Simulation summary

| Formula | Symmetry | Case | Functional | Remark | Result | expt. |
|---|---|---|---|---|---|---|
| MoPt2Al4 | R-3m | - | DFT (PBEsol) | - | θD from elastic constants 380.6 K | - |
| SnBrI | Pnma | - | evGW0@PBEsol | - | calculated direct band gap 3.393 eV | - |
| hexagonal Laves phase Mn2Co3Ge | - | - | PBEsol+SOC | - | net spin moment 1.9 Bohr magnetons per atom | - |
| SrCaIrGaO6 | Cm | uniaxial strain ε = +2% along [001] | DFT (r2SCAN) | - | lattice parameter a 9.500 Å; b lattice parameter 5.440 Å; c lattice constant 5.660 Å; D_calc 6.838 g/cc; average nearest-neighbor distance 2.059 Å; minimum first-shell distance around Sr 2.450 Å | - |
| thiourea (CH4N2S) | Pnma | - | rVV10 | - | volume 11 A^3/atom | volume 11.27 Å³/atom (diffraction) |
| MnTe | F-43m | +0.75% isotropic strain within the (111) plane | DFT (PBEsol) | - | lattice parameter a 6.258 Å; D_calc 4.947 g/cc; average nearest-neighbor distance 2.707 Å; minimum first-shell distance around Te 2.707 Å; d_max from Te to its first coordination shell 2.711 Å; out-of-plane strain ε⊥ for the (111) orientation -0.728 % | unstrained MnTe (hexagonal, P63/mmc): density 6 g/cm³ (298 K); unstrained MnTe (α, zinc blende, F-43m): a = 6.338 Å (298 K) |
| Ta2V | I4/mmm | - | HSE12 | - | bulk modulus 203 GPa | - |
| FeRhNi6 | Fmmm | - | MACE-MPA-0 (machine-learned potential) | - | volume 12 A^3/atom | - |
| NbMoTi2O8 | C222 | -1.5% isotropic strain within the (001) plane | DFT (PBEsol) | - | net spin moment 0.2 Bohr magnetons per atom | - |
| Mo4CoNi3Si4 | Pm | - | MACE-MPA-0 (machine-learned potential) | - | polycrystalline shear modulus in the Voigt-Reuss-Hill approximation 107.4 GPa; E_Hill 280.8 GPa; ν (Hill average) 0.307; longitudinal wave velocity of the polycrystalline aggregate 6.875 km/s; polycrystalline shear wave velocity 3.630 km/s; θD from elastic constants 521.9 K | - |
| TiTeSe4O12 | P-1 | - | sX-LDA | - | calculated band gap 3.0 eV | - |
| SrAg3Al2 | P6/mmm | uniaxial strain ε = -3% along [0001] | DFT (r2SCAN) | - | DOS near EF (about ±0.2 eV) 0.476 states/eV per atom; uniaxial stress σ (positive in tension) -1.759 GPa | - |
| MgRhCo2C | P4/mmm | ε_biax = +2.25% in the (001) plane, all other strains zero | DFT (PBEsol) | - | strain energy per atom 17.37 meV atom⁻¹; mean biaxial stress (tension positive) 10.44 GPa | - |
| AuCuBi2O2S2 | P-4m2 | - | r2SCAN+D3(BJ) | - | mh* (harmonic average over directions) 0.491 mₑ; median optical transition energy 4.321 eV | - |
| Mg2CuGaSe4 | I-4 | - | MS-B86bl | - | CBM effective mass 0.16 mₑ | - |
| Ti3Co7 | C2/m | external pressure of 2.5 GPa | r2SCAN-L | - | DOS near EF (about ±0.2 eV) 0.981 states/eV per atom | - |
| La2Ni4GaAl3 | P-4m2 | lattice fixed to that of La2Pt4GaAl3 | DFT (r2SCAN) | - | DOS near EF (about ±0.2 eV) 0.926 states/eV per atom; C11 96.85 GPa; C12 42.16 GPa; C13 50.10 GPa; C33 63.92 GPa; C44 -78.63 GPa | - |
| Ba2Au4InSi3 | P-4m2 | - | DFT (r2SCAN) | - | D_calc 9.335 g/cc; average nearest-neighbor distance 2.784 Å; lattice parameter a 4.570 Å; c lattice constant 10.75 Å; average first-shell bond length around the Au site 2.674 Å | - |
| ZrICl | P1 | P1-ordered | PET-MAD-S 1.6+D3(BJ) (machine-learned potential) | - | polycrystalline shear modulus in the Voigt-Reuss-Hill approximation 14.79 GPa; E_Hill 37.14 GPa; highest Γ-point phonon frequency of the simulation cell 284.4 cm^-1; total-energy difference E − E(ordered C2/m) 35.52 meV atom⁻¹; ν (Hill average) 0.256 | - |
| Li2MnCl4 | I-42m | +0.8% isotropic strain within the (001) plane | DFT-LDA | - | maximum site-projected spin moment 4.159 μB; magnetocrystalline anisotropy energy (MAE, easy axis positive) -0.001 meV atom⁻¹; E_MCA/V (easy axis positive) -0.009 MJ/m³; M_orb for the most magnetic atomic species 0.006 μB; strain energy per atom -0.012 meV atom⁻¹; mean biaxial stress (tension positive) 0.094 GPa | - |
| YGaSe3 | Pnma | - | MACE-MPA-0+D3(BJ) (machine-learned potential) | - | polycrystalline shear modulus in the Voigt-Reuss-Hill approximation 21.02 GPa; E_Hill 56.43 GPa; ν (Hill average) 0.342; longitudinal wave velocity of the polycrystalline aggregate 3.873 km/s; polycrystalline shear wave velocity 1.896 km/s; θD from elastic constants 224.7 K | - |
| NbB2 | P6_3/mmc | - | DFT (r2SCAN) | doubtful | polycrystalline shear modulus in the Voigt-Reuss-Hill approximation 228.8 GPa; C12 115.2 GPa; ν (Hill average) 0.174; longitudinal wave velocity of the polycrystalline aggregate 9.501 km/s; polycrystalline shear wave velocity 5.968 km/s; θD from elastic constants 912.0 K | NbB2 (P6/mmm): Debye temperature 846 K (polycrystal, calorimetric, low-temperature specific heat) |
| C8H28F10N4O2Ti2 | P2_1/c | - | DFT (PBEsol) | not the ground state | maximum site-projected spin moment 0.681 μB | - |
| GeCl3F3Si | C2/m | - | HSE06+D3 | - | CBM effective mass 0.86 mₑ | - |
| PbHgZn2Te4 | P3m1 | - | DFT (r2SCAN) | - | CBM effective mass 0.47 mₑ | - |
| NbMo3Se6Te2 | Cm | - | vdW-DF-C09 | - | DOS near EF (about ±0.4 eV) 0.333 states/eV per atom | - |
| Ga5AlN2As4 | Cm | - | MS-B86bl | - | DOS near EF (about ±0.4 eV) 0.030 states/eV per atom | - |
| C6H10Cl4N4Pd | P-1 | on the lattice of C6H10Cl4N4Ni | HSE06+D3 | - | calculated direct band gap 3.613 eV | - |
| Cr3Al4 | I4/mmm | - | PET-OMat-S (machine-learned potential) | - | formation energy from the elements -0.1 eV atom⁻¹ | - |
| TaTi2SiC4 | P3m1 | -1.5% isotropic strain within the (10-10) plane | HISS | - | volume 12 A^3/atom | - |
| Ca2PdCuP2 | P-6m2 | - | hybrid DFT (HSE06) | doubtful: it includes the strain energy of another functional's geometry | formation energy from the elements -1.0 eV atom⁻¹ | - |
| monoclinic Ag2CO3 | - | uniaxial strain ε = -1.5% along [100] | LAK | - | CBM effective mass 0.66 mₑ | - |